First-principles data

HSE06 gives Mn6Bi3Se2S (C2/m) (remark: not the ground state) a computed electronic band gap of 0.0 eV. PBEsol on HSE06 bands + spin-orbit coupling predicts that CdZnS2 (R3m) (uniaxial strain ∥ [0001]: -1.6%) has a directionally averaged electron mobility at 300 K of 404.3 cm2/V·s, an electron mobility along the stress direction at 300 K of 412.6 cm2/V·s, a mean transverse electron mobility (⊥ to the loading axis, 300 K) of 400.1 cm2/V·s, an isotropically averaged hole mobility (T = 300 K) of 33.40 cm2/V·s, a μp (∥ stress, 300 K) of 19.89 cm2/V·s and an average μh normal to the stress axis at 300 K of 40.16 cm2/V·s. r2SCAN+D3(BJ)-ATM predicts that Ca6SeTe3S2 (C2) has a mh* (harmonic average over directions) of 0.399 mₑ and a mixing enthalpy with respect to C2/m Ca6SeTe5 and C2/m Ca6SeS5 of 44.44 meV/atom. r²SCAN gives zinc metavanadate (Amm2) ((001) biaxial strain, ε∥ = +2%, ε⊥ = 0) a lowest zone-centre optic mode frequency (negative when imaginary) of 49.00 cm-1, an average high-frequency dielectric constant of 3.736 and an isotropically averaged refractive index n(λ → ∞) of 1.933. vdW-DF2 predicts that Ba2Au (P-3m1) has an elastic stiffness constant C13 of 8.08 GPa, an elastic stiffness constant C33 of 18.22 GPa, an elastic stiffness constant C44 of 4.95 GPa, a Hill-averaged Poisson ratio of 0.300, a longitudinal wave speed cL in a polycrystal of 2.030 km s⁻¹ and a polycrystalline transverse sound velocity of 1.085 km s⁻¹. GGA-PBEsol predicts that YNbO4 (P2/c) has a ΔHf of -3.3 eV per atom. SG4 predicts that TiAlSi (P-62m) has a volume per atom of 15 Å³/atom. HSE06 predicts that Ba4CuAu (P2/m) has a volume per atom of 42 Å³/atom. GGA-PBEsol gives RbKNaSb (F-43m) a ΔHf of -0.4 eV per atom. GGA-PBEsol predicts that TiSi4C5 (P3m1) has an incompressibility of 208 GPa. r²SCAN gives barium orthoplumbate (Pbam) a volume per atom of 18 Å³/atom. In experiments on Ba2PbO4 (I4/mmm), the volume is 17.53 Å³/atom (diffraction). GGA-PBEsol predicts that NbRuRhAl (P4mm) has a lowest zone-centre optic mode frequency (negative when imaginary) of 134.4 cm-1. GLLB-SC gives NaTaN2 (R-3m) a computed smallest valence-to-conduction band gap at the same k-point of 3.318 eV. PET-MAD-S 1.6 (machine-learned potential) predicts that Si3GeC6 (Cm) ((100) biaxial strain, ε∥ = +1.5%, ε⊥ = 0) (remark: without LO-TO splitting) has a highest optical phonon frequency at Γ of 957 cm-1. PET-OMat-S (machine-learned potential) predicts that BaEu4Sc (P4/mmm) has a polycrystalline shear modulus in the Voigt-Reuss-Hill approximation of 9.02 GPa, a polycrystalline Young's modulus (Hill) of 22.14 GPa, an elastic stiffness constant C11 of 25.24 GPa, an elastic stiffness constant C12 of 4.66 GPa, an elastic stiffness constant C13 of 11.06 GPa and an elastic stiffness constant C33 of 17.95 GPa. HSE06 predicts that Rh7Ga (Fm-3m) has a volume per atom of 14 Å³/atom. optB88-vdW+U predicts that LuCoSi (P4/nmm) has a density of electronic states g(E) within roughly 0.2 eV on either side of the Fermi level of 0.832 states/eV per atom. r2SCAN+D3(BJ)-ATM predicts that BeMg2ZnTe4 (P-42m) has a mh* (harmonic average over directions) of 0.413 mₑ, a highest Γ-point phonon frequency of the simulation cell of 405.9 cm-1 and a mixing enthalpy with respect to P-43m BeZn3Te4 and P-43m BeMg3Te4 of 12.17 meV/atom. evGW0@r2SCAN predicts that Mg5SSeTe3 (R3m) (uniaxial strain ∥ [0001]: +1.6%) has a computed electronic band gap of 3.1 eV. HSE06 predicts that La2MnFeO6 (R-3) has a volume per atom of 12 Å³/atom. HISS predicts that LaFe2Si (R-3m) has a density of electronic states g(E) within roughly 0.2 eV on either side of the Fermi level of 0.506 states/eV per atom, a DOS spin polarization near EF of -27.64 % and a maximum spin magnetic moment on a single atom of 2.890 μ_B. GGA-PBEsol predicts that Mg2GeS4 (I-42m) has a me* of 0.31 mₑ. SevenNet-0 (machine-learned potential) predicts that CrAl3Ga (R-3m) has a volume per atom of 18 Å³/atom. PET-OMat-S (machine-learned potential) gives AuPd2Sn (P4/mmm) an elastic stiffness constant C44 of 46.68 GPa, a Hill-averaged Poisson ratio of 0.398, a longitudinal wave speed cL in a polycrystal of 3.698 km s⁻¹, a polycrystalline transverse sound velocity of 1.523 km s⁻¹ and a θD from elastic constants of 198.4 K.